Calculations on PtTe2 in P-3m1 (no spin) with r²SCAN+rVV10 yield a volume of 25.0 Å³/atom. Measurements on PtTe2 (P-3m1) find a volume of 24.43 Å³/atom (diffraction).
With DFT (LDA), we obtain for Pd5AuIn3 intermetallic in P6_3/mcm a shear modulus G of 42 GPa and a Young's modulus E of 116 GPa.
Calculations on a neutral Ni vacancy in scandium nickel silicide Sc3Ni4Si4 in Immm with DFT-r2SCAN yield a vacancy-induced change in total magnetic moment of 0.00 μB.
With DFT-r2SCAN, we obtain for a neutral O vacancy in lanthanum tin oxide La2SnO5 in Pnma (O-rich) a ΔE_f of 4.02 eV.
Calculations on Cd7VSi8As4P12 in P1 with DFT-HSE06 yield a volume of 21.7 Å³/atom.
Calculations on the (102) surface of LaCuOTe in P4/nmm with the study of adsorption in HSE06+D4 (starting from r²SCAN's structures) (remark: at this coverage) yield an adsorption energy ΔE_H calculated with HSE06+D4 of 0.81 eV.
Calculations on the (10-17) face of pilsenite (Bi4Te3) with r²SCAN+rVV10 yield an E_surf of 0.43 J/m2.
With r²SCAN, against HSE06's band edges, we obtain for Co on the Si site in 24R-SiC a position of the defect's donor level below E_CBM of 1.24 eV, an E_A − E_V of 1.81 eV, a distance of the deepest charge transition level from the closer band edge of 1.24 eV and a classical energy barrier to non-radiative capture at the defect of 1.07 eV.